Crystal & Space group & System & Functional & Remark & Result & measured \\
\hline
orthorhombic As3 In4 P1 & Pmm2, #25 & - & r2SCAN+rVV10 & - & calculated bandgap energy 0.33 eV & - \\
orthorhombic N6 Re2 W1 Zr1 & Cmcm, #63 & temperature: 300 & r²SCAN & - & κ$_L$ along c at 300 K (r2SCAN-BTE) 10.46 W m⁻¹ K⁻¹ & - \\
monoclinic Ce1 O16 Sn7 & P2$_1$/c, #14 & - & HSE & - & V/N 12.4 Å3/atom & - \\
monoclinic Ba1 Cu6 O4 & P2$_1$/c, #14 & - & r2SCAN+U & - & magnetic moment 0.00 Bohr magnetons per atom & - \\
cubic O19 Ra4 Re6 & I23, #197 & - & r²SCAN & - & magnetic moment 0.00 Bohr magnetons per atom & - \\
monoclinic F4 N2 O2 Zn1 & P2$_1$/c, #14 & - & HSE & - & calculated smallest valence-to-conduction band separation at the same k-point 3.74 eV & - \\
pyrochlore La$_2$Hf$_2$O$_7$ & - & - & r²SCAN & - & formation enthalpy -3.85 eV/atom & - \\
trigonal Ba$_3$BiC$_3$H$_3$TeIF$_6$ & P3, #143 & - & rev-vdW-DF2 & - & magnetic moment 0.00 Bohr magnetons per atom & - \\
triclinic F6 Sn1 Ti1 & P1, #1 & (100) surface plane & r²SCAN & may be polar & E$_{surf}$ 0.27 J m⁻² & - \\
orthorhombic Ag1 Cs1 Pt9 Sb2 Si1 & Amm2, #38 & - & r²SCAN & - & V/N 20.1 Å3/atom & - \\
Hg2GeTe4 & I-4 & temperature: 300 & r2SCAN+rVV10 & - & κ$_L$ along the highest-κ direction at 300 K (r2SCAN, BTE) 1.25 W m⁻¹ K⁻¹; isotopically pure average lattice thermal conductivity at 300 K (r2SCAN, BTE) 1.11 W m⁻¹ K⁻¹; τ$_{4ph}$⁻¹/τ$_{tot}$⁻¹ for heat-carrying modes (r2SCAN-BTE, T = 300 K) 17.1 %; phonon MFP at 50% of cumulative κ$_L$ at 300 K from the Boltzmann transport equation with r2SCAN 58.4 nm; κ$_{lat}$ along the a axis at 300 K from the phonon Boltzmann equation in r2SCAN 1.25 W m⁻¹ K⁻¹; κ$_{lat}$,b (300 K, BTE, r2SCAN) 1.25 W m⁻¹ K⁻¹ & thermal conductivity 1 W/(m K) (polycrystal, 323 K, less the electrons' part) \\
Bi2MnTiO6 & P21 & (010) surface & r2SCAN+U & perhaps lowered by a distortion & E$_{surf}$ 0.74 J m⁻² & - \\
tetragonal Nd2 Pb1 S4 & I-42d, #122 & (100) surface plane & r²SCAN & 4f levels left out & valence band maximum below the vacuum level 5.05 eV & - \\
monoclinic Pd1 S6 V2 & C2/m, #12 & - & r2SCAN+rVV10 & - & V/N 17.6 Å3/atom & - \\
monoclinic Nb1 O6 Sr2 Zr1 & C2/m, #12 & - & r²SCAN & - & formation enthalpy -3.31 eV/atom & - \\
LiMnScTi3O8 & R3m & double counting: following, bands: pbesol, kelvin: 600 & PBEsol+DMFT at 600 K & - & relative change in resistivity for a tenfold reduction in the assumed scattering rate 57 % & - \\